Simulation summary

- AsCl2Br (P1, no. 1): PET-OMat-S+D3(BJ) (machine-learned potential) (remark: without LO-TO splitting) highest optical phonon frequency at Γ 343 1/cm
- Mg3O2Se (Immm, no. 71): r²SCAN (remark: without LO-TO splitting) highest optical phonon frequency at Γ 438 1/cm
- Li2MgCl2Br2 (Cmmm, no. 65): PET-MAD-S 1.6 (machine-learned potential) (remark: without LO-TO splitting) highest optical phonon frequency at Γ 355 1/cm
- ordered SnPbS0.5Se1.5 (R3m, no. 160): MACE-MPA-0 (machine-learned potential) (remark: without LO-TO splitting) highest optical phonon frequency at Γ 211 1/cm
- RbScPH (P63mc, no. 186): GGA-PBEsol (remark: without LO-TO splitting) highest optical phonon frequency at Γ 1357 1/cm
- ordered CdS0.2Te0.8 (Imm2, no. 44): r²SCAN (remark: without LO-TO splitting) highest optical phonon frequency at Γ 258 1/cm
- BaCuYSe3 (P21/m, no. 11): PET-MAD-S 1.6 (machine-learned potential) (remark: without LO-TO splitting) highest optical phonon frequency at Γ 210 1/cm
- CaZnGa2Al (I-4m2, no. 119), (001) plane strained biaxially by -1.5%: r²SCAN (remark: without LO-TO splitting) highest optical phonon frequency at Γ 288 1/cm
- Sc2CrS4 (C2/m, no. 12): GGA-PBEsol (remark: without LO-TO splitting) highest optical phonon frequency at Γ 343 1/cm
- Cs3Au3P2 (R-3m, no. 166), uniaxially strained by +2.25% along [11-20]: HSE (remark: without LO-TO splitting) highest optical phonon frequency at Γ 299 1/cm
- VCo2 (Immm, no. 71), constrained to the WCo2 lattice: PET-OMat-S (machine-learned potential) (remark: without LO-TO splitting) highest optical phonon frequency at Γ 212 1/cm
- AlAs (Pa-3, no. 205): r²SCAN (remark: without LO-TO splitting) highest optical phonon frequency at Γ 364 1/cm; vs experimental value: AlAs (zinc blende, F-43m): highest zone-centre phonon = 363 cm⁻¹ (Raman)
- ordered Mg0.4Hg0.2Zn0.4Te (R3m, no. 160), under 2 GPa pressure: HSE (remark: without LO-TO splitting) highest optical phonon frequency at Γ 299 1/cm
- ordered Cd0.4Hg0.4Zn0.2S (I-4m2, no. 119): Stillinger-Weber (force field) (remark: without LO-TO splitting) highest optical phonon frequency at Γ 429 1/cm
- hcp Cd, under 6 GPa pressure: SOGGA (remark: doubtful: the k-mesh, or the interpolation on it, may be too coarse; without LO-TO splitting) highest optical phonon frequency at Γ 164 1/cm
- ZrNi2Si2 (I4/mmm, no. 139), (110) plane strained biaxially by -2.25%: HSE12s (remark: without LO-TO splitting) highest optical phonon frequency at Γ 512 1/cm